First-principles data

Calculations on InLiO2 [Cmmm] with HSE06@PBE yield a theoretical E_g^dir of 2.782 eV. Calculations on NbWS4 [Cm] (+1.6% uniaxial strain along [001]) with PBE+D3(BJ) yield a V/N of 18 Å^3/atom. With AM05, we obtain for Al4Cu2Ni3Pt [P3m1] an enthalpy of formation of -0.4 eV per atom. With SevenNet-0 (machine-learned potential), we obtain for SnSi4Ge5 [Cm] a Voigt–Reuss–Hill shear modulus of 24.09 GPa, an E_Hill of 64.28 GPa, a VRH Poisson's ratio of 0.334, a theoretical Vickers hardness (H_v, empirical model) of 3.637 GPa, a longitudinal wave velocity of the polycrystalline aggregate of 4.760 km/s and a polycrystalline shear wave velocity of 2.375 km/s. With DFT (PBEsol), we obtain for B3AlIn2N6 [P31m] a theoretical density of 5.367 g/cm³, an average nearest-neighbor distance of 1.682 angstrom, a unit-cell edge length a of 5.158 angstrom, a unit cell dimension c of 5.010 angstrom and an average of the 4 shortest interatomic distances from the B site of 1.722 angstrom. With DFT (PBEsol), we obtain for Fe2Si [P63/mmc] (at 1.5 GPa) a relative volume change of -0.680 %. With PET-OMAD-S (machine-learned potential), we obtain for InLu3N4 [I4/mmm] an enthalpy of formation of -1.2 eV per atom. When GeSe (Fm-3m) is measured, a = 5.73 Å (high-temperature cubic B1). When GeSe (orthorhombic, Pnma) is measured, the density is 5.6 g/cm³ (298 K). With r2SCAN meta-GGA, we obtain for rock-salt GeSe [Fm-3m] a unit-cell edge length a of 5.619 angstrom, a theoretical density of 5.677 g/cm³ and an average nearest-neighbor distance of 2.809 angstrom. With DFT (PBEsol), we obtain for a sheet of TiHfS2Se2 a vacuum work function of 5.5 eV. Calculations on half-Heusler BiPtY (-4.5% biaxial strain in the (111) plane) with revPBE yield an E_strain of 55.36 meV per atom and an average in-plane normal stress (+ tensile, − compressive) of -7.726 GPa. Calculations on W4S3Se5 [P3m1] (+2% biaxial strain in the (0001) plane, other dimensions held) with GFN1-xTB (tight binding) yield an E_strain of 9.593 meV per atom and an average in-plane normal stress (+ tensile, − compressive) of 4.081 GPa. Calculations on Ga2TeSe [P-6m2] (at 2 GPa) with PBE+D3(BJ) yield a unit-cell edge length a of 3.889 angstrom, a unit cell dimension c of 15.67 angstrom, a theoretical density of 5.599 g/cm³, an average nearest-neighbor distance of 2.488 angstrom, a distance from selenium to the closest atom in its first coordination shell of 2.504 angstrom and a longest Se–X distance (X = first-shell neighbor) of 2.504 angstrom. Calculations on SnSi5C6 [C2] (at 5 GPa) with GFN1-xTB (tight binding) yield a theoretical E_g^dir of 1.955 eV. With DFT (PBE), we obtain for Cs2PtAuO6 [Fm-3m] (at 5 GPa) an electronic DOS in a window of about ±0.2 eV centered on the Fermi energy of 1.115 states/eV per atom. With r2SCAN meta-GGA, we obtain for Al12CuRu [Amm2] (at 2.5 GPa) (remark: without LO-TO splitting) a maximum zone-center phonon frequency (no LO-TO splitting) of 452 cm^-1. With DFT (PBEsol), we obtain for AlGa7P3As5 [Cm] (-0.8% biaxial strain in the (001) plane) a longest As–X distance (X = first-shell neighbor) of 2.467 angstrom and a strain perpendicular to the (001) plane of 0.588 %. Calculations on an ultrathin sheet of Sn2MgO3 with DFT-LDA (remark: doubtful: it includes the strain energy of another functional's geometry) yield an enthalpy of formation of -1.8 eV per atom. With DFT (PBE), we obtain for Fe5Pd [P-3m1] (on the lattice of Fe5Ni) a net magnetic moment μ of 2.2 μ_B/atom. With DFT (PBE), we obtain for CoNiSi4 [P4/mmm] an electronic DOS in a window of about ±0.2 eV centered on the Fermi energy of 0.198 states/eV per atom. Calculations on La4MgP4O [P-43m] with r2SCAN+rVV10 yield a V/N of 24 Å^3/atom. With DFT (PBEsol), we obtain for CuInO [P4322] an enthalpy of formation of -0.5 eV per atom. With DFT-LDA, we obtain for AlBNP [P-6m2] a C44 of 8.82 GPa and a VRH Poisson's ratio of 0.247. With vdW-DF2, we obtain for Co6MoNb [P-6m2] a theoretical energy band gap of 0.0 eV. With MACE-MPA-0 (machine-learned potential), we obtain for Ru2CaPAs [I4mm] a min. optical phonon freq. at Γ (imag. as negative) of 118.0 cm^-1. With r2SCAN meta-GGA, we obtain for Al3PAsSb [P3m1] (remark: without LO-TO splitting) a maximum zone-center phonon frequency (no LO-TO splitting) of 433 cm^-1. When unstrained CdTe (F-43m) is measured, the bulk modulus is 42.4 GPa. With DFT (PBEsol), we obtain for cinnabar-type CdTe (on the lattice of HgTe) (remark: doubtful) a bulk modulus of 36 GPa. With DFT (PBE), we obtain for Ta3Hf2V3C8 [Pm] a V/N of 11 Å^3/atom. With DFT (PBE), we obtain for RuPd2NiGe2 [P-4m2] (-0.5% biaxial strain in the (001) plane) an electronic DOS in a window of about ±0.2 eV centered on the Fermi energy of 0.751 states/eV per atom. With RPBE, we obtain for SiGe [P63/mmc] an enthalpy of formation of 0.4 eV per atom. Calculations on CuGeO2 [Cmc21] with DFT (PBE) yield an electronic DOS in a window of about ±0.2 eV centered on the Fermi energy of 0.319 states/eV per atom. With DFT (PBE), we obtain for CrNiO3 [R3] (on the lattice of FeCrO3) a net magnetic moment μ of 0.0 μ_B/atom. With PBEsol+D3(BJ), we obtain for Ca2CdSnCl8 [P4mm] a theoretical E_g^dir of 2.280 eV.